Sr8Ru4WTeO24 (space group P2/m); DFT (r2SCAN); magnetic moment per atom 0.00 μB per atom
AlRuO4 (space group P2/c); DFT (r2SCAN); crystal density 5.52 g/cm^3; energy relative to competing phases 33 meV per atom; cohesive energy (E_coh) 5.50 eV atom⁻¹
Mn5CoGe2 (space group Amm2), (100) surface; DFT (r2SCAN); surface energy σ 1.35 J/m^2
ScTeI7 (space group P-1); r2SCAN+rVV10; volume per atom 39.9 Å³ per atom
Cu2As2O7 (space group C2/m); r2SCAN+U; G 37 GPa; elastic modulus 99 GPa
Al2VTe4 (space group P-3m1); r2SCAN+rVV10; theoretical E_g (direct) 0.67 eV
BaIn2Se4 (space group Cccm); DFT (r2SCAN); theoretical E_g (direct) 2.39 eV; vs lab value: BaIn2Se4 (Fddd): band gap 2.62 eV (single crystal, 11 K, optical energy gap)
W4MnSi2 (space group I4/mcm); DFT (r2SCAN); magnetic moment per atom 0.00 μB per atom
Ti9PbSi2C6 (space group P-3m1); DFT (r2SCAN); magnetic moment per atom 0.00 μB per atom
ZnScNb2N5 (space group P2/m); DFT (r2SCAN); formation energy per atom -1.15 eV atom⁻¹
TaPd2Se4 (space group Fd-3m); r2SCAN+rVV10; formation energy per atom -0.37 eV atom⁻¹
Rh3Si5 (space group C2/m), no spin; DFT (r2SCAN); crystal density 6.16 g/cm^3; cohesive energy (E_coh) 5.52 eV atom⁻¹; density of states at the Fermi level 0.167 per eV per atom
SrLaMn3Pd9Sb3P4 (space group P-6); DFT (r2SCAN); formation energy per atom -0.71 eV atom⁻¹
CdZn2CrN4 (space group I-4); DFT (r2SCAN); crystal density 5.99 g/cm^3; energy relative to competing phases 138 meV per atom; cohesive energy (E_coh) 3.45 eV atom⁻¹
Cs2ErInBr6 (space group P21/c); r2SCAN+rVV10; formation energy per atom -1.85 eV atom⁻¹
Cu3InO3 (space group P-1); DFT (r2SCAN); theoretical E_g (direct) 0.40 eV
Heusler Ni2NbSn; DFT (r2SCAN); K_0 189 GPa
Ti3Te7 (space group P21/m); r2SCAN+rVV10; volume per atom 29.0 Å³ per atom
Fe6SnSb (space group P-6m2); DFT (r2SCAN); crystal density 8.40 g/cm^3; energy relative to competing phases 75 meV per atom; cohesive energy (E_coh) 4.15 eV atom⁻¹; density of states at the Fermi level 0.59 per eV per atom
YNiSb(100) slab (space group F-43m), no spin; DFT (r2SCAN) (remark: may be polar); surface energy σ 1.31 J/m^2
Mo4CH2 (space group Pbam); DFT (r2SCAN); crystal density 9.17 g/cm^3; energy relative to competing phases 43 meV per atom; cohesive energy (E_coh) 5.05 eV atom⁻¹; density of states at the Fermi level 0.37 per eV per atom
Ge2TeO6(11-20) slab (space group P-31m); DFT (r2SCAN); surface energy σ 0.71 J/m^2
NaCu2VO4 (space group I-42m); r2SCAN+U+rVV10; K_0 94 GPa
Mn2CoBe (space group P42/mnm); DFT (r2SCAN); G 78 GPa; elastic modulus 190 GPa
Mg3NbFeCo(111) slab (space group F-43m); DFT (r2SCAN); surface energy σ 1.25 J/m^2
Li6MgSe4 (space group P-42m); DFT (r2SCAN); formation energy per atom -1.40 eV atom⁻¹
Na3FeSc2Ir2O9 (space group P-6m2); DFT (r2SCAN); energy relative to competing phases 68 meV per atom
Pd5As3 (space group P4/ncc); r2SCAN+rVV10; formation energy per atom -0.26 eV atom⁻¹
GaS2 (space group P21); r2SCAN+rVV10; volume per atom 23.9 Å³ per atom
NbO2 (space group P21/c); r2SCAN+rVV10; formation energy per atom -2.84 eV atom⁻¹; vs lab value: NbO2 (I41/a): formation enthalpy -796.2 kJ/mol, or -2.751 eV/atom (298 K)
SrAu4S3 (space group P4/nmm); DFT (r2SCAN); volume per atom 25.1 Å³ per atom
BeAl2As2Te (space group P3m1); AFQMC on cohesion (with the RPA's size correction); cohesive energy from auxiliary-field quantum Monte Carlo 3.73 eV atom⁻¹; ratio of the correlation contribution to the total cohesive energy 39 %